According to hybrid DFT (HSE06), Cd2 O5 Te1 in No. 63 has a theoretical direct band gap of 2.40 eV, a theoretical band gap with SOC of 2.40 eV, a density ρ of 6.21 g/cm³ and an energy above the lowest-energy combination of other phases of 35 meV per atom. At the hybrid DFT (HSE06) level, the lanthanum aluminum nitride LaAlN2 in No. 152 shows a theoretical direct band gap of 3.92 eV and a theoretical band gap with SOC of 3.60 eV. According to hybrid DFT (HSE06), the rubidium gadolinium scandium oxide Rb2GdScO4 in No. 10 has a theoretical direct band gap of 4.74 eV and a theoretical band gap with SOC of 4.66 eV. At the hybrid DFT (HSE06) level, Be1 C1 N2 in No. 36 shows a theoretical direct band gap of 3.49 eV. At the r2SCAN+U level, the strontium iron oxide SrFe2O4 in No. 97 shows a theoretical direct band gap of 2.92 eV. At the hybrid DFT (HSE06) level, B2 Cs1 O5 Tl1 Zn1 in No. 2 shows a theoretical direct band gap of 4.77 eV. According to hybrid DFT (HSE06), the lanthanum protactinium oxide LaPaO4 in No. 227 has a theoretical direct band gap of 4.62 eV. At the hybrid DFT (HSE06) level, the indium gallium nitride InGa3N4 in No. 31 shows a theoretical direct band gap of 2.34 eV and a theoretical band gap with SOC of 2.33 eV. Experimentally, InGa3N4 (alloy, P63mc) has a band gap of 2.55 eV (film, 105 nm, 295 K, optical transmission). According to r2SCAN+rVV10, Pb3Se2S in Pmmn has a theoretical direct band gap of 0.56 eV. According to PBE0, the praseodymium samarium tantalum oxide PrSm2TaO7 in No. 63 (remark: 4f levels left out) has a theoretical direct band gap of 5.92 eV. According to hybrid DFT (HSE06), Sr3Ag2S4 in P63mc has a theoretical direct band gap of 2.66 eV and a theoretical band gap with SOC of 2.63 eV. At the hybrid DFT (HSE06) level, Ba3 Si1 Te5 in No. 130 shows a theoretical direct band gap of 1.41 eV. According to HSE06+D3, the tin oxide SnO in No. 63 has a theoretical direct band gap of 1.69 eV, a theoretical band gap with SOC of 1.39 eV, a density ρ of 5.62 g/cm³ and an energy above the lowest-energy combination of other phases of 152 meV per atom. Experimentally, SnO (P4/nmm) has a smallest direct gap of 2.27 eV and a band gap of 0.7 eV (indirect, optical absorption). Experimentally, SnO (tetragonal, P4/nmm) has a density of 6.446 g/cm³ (273 K). At the hybrid DFT (HSE06) level, the cesium copper molybdenum telluride CsCuMoTe4 in No. 82 shows a theoretical direct band gap of 1.21 eV and a theoretical band gap with SOC of 0.79 eV. At the hybrid DFT (HSE06) level, the magnesium aluminum oxide MgAl2O4 in No. 8 shows a theoretical direct band gap of 7.06 eV. According to DFT (r2SCAN), the lithium magnesium zinc arsenide Li2MgZnAs2 in No. 122 has a theoretical direct band gap of 1.58 eV. At the hybrid DFT (HSE06) level, Ba1 Bi6 O20 P4 in No. 2 shows a theoretical direct band gap of 4.88 eV, a density ρ of 6.88 g/cm³ and an energy above the lowest-energy combination of other phases of -16 meV per atom. At the hybrid DFT (HSE06) level, the magnesium molybdenum oxide MgMoO4 in No. 63 shows a theoretical direct band gap of 5.48 eV. As measured, MgMoO4 (C2/m) has an optical gap of 4.97 eV (the energy at which the edge's Urbach tails converge, from 100 to 500 K, by optical absorption, on a single crystal). At the hybrid DFT (HSE06) level, Ag2Hg2InV3O12 in Cc shows a theoretical direct band gap of 3.06 eV. According to hybrid DFT (HSE06), Rb4NaVWO4F8 in Cm has a theoretical direct band gap of 4.91 eV and a theoretical band gap with SOC of 4.87 eV. At the hybrid DFT (HSE06) level, Ce3Y5O13 in R-3 shows a theoretical direct band gap of 0.40 eV. According to DFT (r2SCAN), OsTeS in P213 has a theoretical direct band gap of 0.67 eV. At the hybrid DFT (HSE06) level, the nickel manganese oxide Ni2MnO3 in No. 225 shows a theoretical direct band gap of 2.39 eV, a density ρ of 6.29 g/cm³ and an energy above the lowest-energy combination of other phases of 34 meV per atom. At the hybrid DFT (HSE06) level, Cd1 O5 Se2 in No. 15 shows a theoretical direct band gap of 4.71 eV and a theoretical band gap with SOC of 4.59 eV.